With PET-OMat-S (machine-learned potential), we obtain for the titanium scandium nitride Ti2ScN (No. 194) a volume of 15.3 Å³ per atom.
With DFT (PBEsol), we obtain for GeO4Si (No. 65) a volume of 8.6 Å³ per atom.
With DFT (r2SCAN), we obtain for chalcopyrite GaLiTe2 a computed E_g (direct) of 2.262 eV. In the lab, it shows a band gap of 2.31 eV (chalcopyrite).
Calculations on stishovite (O2Si) (P = 8 GPa) with B3LYP yield a computed E_g (direct) of 8.281 eV. Experimentally, O2Si (P42/mnm) at ambient pressure has an optical gap of 8.75 eV (single crystal, 290 K, optical absorption threshold).